Computed values

monoclinic As1 Cd2 P3 Sn2 (C2) / r²SCAN / volume 26 Å³ per atom
hexagonal Th7Ni3 intermetallic (P63mc) / r²SCAN / G 28 GPa / Young modulus 76 GPa
orthorhombic BaPd2Sn intermetallic (Pnma) / r²SCAN, for the best-conducting or the mean polarisation (remark: above a zero of ε1 at 1.11 eV that is too damped to count) / lowest plasmon energy ħω_p (highest-conductivity or averaged polarization) 10.57 eV
tetragonal Sc2PdAl intermetallic (P4/mmm) / r²SCAN / volume 19 Å³ per atom
rhombohedral copper nickel oxide CuNi3O6 (R3) / r²SCAN / theoretical density 6.18 g/cm³ / decomposition energy ΔE_d (compound minus competing phases) 15 meV/atom / cohesive energy per atom 4.45 eV/atom / electronic density of states at the Fermi level N(E_F) 0.22 per eV per atom
monoclinic thallium nickel oxide TlNi3O6 (C2/m) / r²SCAN / bulk elastic modulus 117 GPa
orthorhombic beryllium rhodium oxide BeRh2O4 (Pnma) / r²SCAN+U / κ_L along a at 300 K (BTE, r2SCAN+U) 62.33 W m-1 K-1 / r2SCAN+U phonon thermal conductivity in the b direction at 300 K from the Boltzmann transport equation 74.62 W m-1 K-1 / c-axis lattice thermal conductivity at 300 K from the Boltzmann transport equation with r2SCAN+U 65.32 W m-1 K-1 / lattice thermal conductivity along the most conductive direction at 300 K (BTE, r2SCAN+U) 74.62 W m-1 K-1 / MFP above which phonons contribute half of κ_L at 300 K from the Boltzmann transport equation with r²SCAN+U 211.5 nm / r2SCAN+U BTE mean phonon thermal conductivity at 300 K neglecting phonon-isotope scattering 67.71 W m-1 K-1
HfCuSi (Pnma), (013) surface / r²SCAN / work function φ 4.2 eV
trigonal Zr2CoCuSn2 intermetallic (P3m1) / r²SCAN / bulk elastic modulus 115 GPa
cubic neodymium palladium selenide NdPd3Se4(211) surface (Pm-3n) / r²SCAN / surface energy γ 0.7 J/m²
α-Pt2Si / PBEsol / volume 15 Å³ per atom [measured: volume = 15.49 Å³/atom (diffraction)]
cubic PtBi2(111) surface / r²SCAN / surface energy γ 0.7 J/m²
cubic ordered RhIn0.75Ga0.25 (Im-3m) / r²SCAN+rVV10 / enthalpy of formation -0.5 eV/atom
orthorhombic As1 Ba1 Cu1 F1 O4 (P212121), temperature: 100 / r²SCAN+U / r2SCAN+U BTE 4ph share of heat-carrying phonon scattering at T = 100 K 5.8 % / MFP above which phonons contribute half of κ_L at 100 K from the Boltzmann transport equation with r²SCAN+U 77.5 nm
monoclinic zirconium tantalum oxide ZrTaO4(10-1) surface (P21/c) / r²SCAN / work function φ 4.3 eV
rhombohedral Mo4Ru intermetallic (R-3m) / r²SCAN / theoretical density 10.54 g/cm³ / decomposition energy ΔE_d (compound minus competing phases) 129 meV/atom / cohesive energy per atom 5.65 eV/atom / electronic density of states at the Fermi level N(E_F) 1.03 per eV per atom
triclinic Mn4Al11 intermetallic (P-1), (10-2) facet / r²SCAN / work function φ 4.2 eV
monoclinic vanadium oxide VO2 (C2) / HSE06 (remark: the magnetic order is undecided) / net magnetization 0.3 μB/atom
A15 Mo3Os(310) surface (Pm-3n) / r²SCAN / surface energy γ 3.2 J/m²
orthorhombic cadmium indium chromium sulfide CdInCrS4 (Imma) / PBEsol+U, on the structure from r²SCAN, of the electrons alone, at long wavelengths / birefringence 0.065 / index of refraction 2.879
orthorhombic ordered Mg0.5Cd0.5Se (Pna21), temperature: 300 / r²SCAN+rVV10 / r2SCAN-BTE phonon thermal conductivity at 300 K, maximised over all directions 4.79 W m-1 K-1 / isotopically pure average lattice thermal conductivity at 300 K (r2SCAN, BTE) 4.37 W m-1 K-1 / four-phonon contribution to the total scattering rate of heat-carrying phonons at 300 K (BTE, r2SCAN) 18.0 % / phonon mean free path at 50% cumulative lattice thermal conductivity at 300 K (BTE, r2SCAN) 107.2 nm / aa component of the lattice thermal conductivity tensor at 300 K (BTE with r2SCAN force constants) 3.96 W m-1 K-1 / b-axis lattice thermal conductivity at 300 K from the Boltzmann transport equation with r2SCAN 4.08 W m-1 K-1
monoclinic La1 O6 Ru1 Sr1 Zn1 (Pc) / HSE06 / calculated VBM–CBM gap 2.8 eV
orthorhombic lithium zinc fluoride Li3Zn2F7 (Cmc21) / r²SCAN, harmonic / min ω_opt(Γ) (r2SCAN, < 0 if imaginary) -41 1/cm / largest vibrational wavenumber at the Brillouin-zone centre (r2SCAN, LO shift omitted) 551 1/cm / lowest r2SCAN phonon frequency at zone-boundary points q = G/2 (negative if imaginary) 36 1/cm / wavenumber of the largest imaginary mode at the r²SCAN level (written as negative, 0 if absent) -41 1/cm / highest phonon frequency calculated with r2SCAN 586 1/cm
orthorhombic magnesium zinc oxide Mg2ZnO3 (Immm), wavelength: 193, thickness: 1200, diameter: 40, bias: 3, gap: HSE06, bands: semilocal / AMSET (on r²SCAN's bands) / photodiode electron mobility μ_n 180.8 cm2/V·s / μ_p in the photodiode 12.4 cm2/V·s
orthorhombic strontium copper oxide Sr2Cu3O5 (Cmmm), temperature: 300, mass of: Sr, mass: 226.0 / Boltzmann equation in the hybrid HSE06, with Sr's mass set to 226 / average phonon linewidth-to-frequency ratio at 300 K from the HSE06 Boltzmann transport equation with the mass of one element altered 2.78 % / coherence fraction κ_C/κ_L at 300 K (HSE06 phonon BTE, one element's mass changed) 7.69 % / relative contribution of four-phonon processes to the scattering of heat-carrying modes at 300 K, from the HSE06 Boltzmann transport equation with the atomic mass of one element modified 6.6 % / phonon mean free path at 50% cumulative lattice thermal conductivity at 300 K (BTE, HSE06, one element's mass changed) 15.6 nm
rhombohedral Al2 Ca1 S2 Se2 (R-3m) / G0W0 from r²SCAN / G₀W₀ onset energy for fast impact ionization by hot electrons 8.3 eV / calculated G₀W₀ bandgap E_g entering the impact ionisation rates 3.61 eV / onset energy of fast impact ionization for holes (G0W0) 11.7 eV / hot-electron lifetime 15 eV above the conduction band edge (G0W0) 0.67 fs
monoclinic B2 Er2 Na2 O10 Te1 (P21/c) / r²SCAN / G 51 GPa / Young modulus 133 GPa
K5(CN2)3 (Im-3m) / r²SCAN / theoretical density 2.08 g/cm³ / decomposition energy ΔE_d (compound minus competing phases) 67 meV/atom / cohesive energy per atom 4.46 eV/atom / electronic density of states at the Fermi level N(E_F) 0.82 per eV per atom
Zn(SCN)2 (C2/m) / r²SCAN / bulk elastic modulus 18 GPa
orthorhombic palladium silicide Pd6Si(110) surface (Cmcm) / r²SCAN / work function φ 4.7 eV
LaMg2Bi2 (P-3m1) / PBEsol / volume 30 Å³ per atom
orthorhombic palladium sulfide Pd3S(101) surface (Cmcm) / r²SCAN+rVV10 / surface energy γ 1.4 J/m²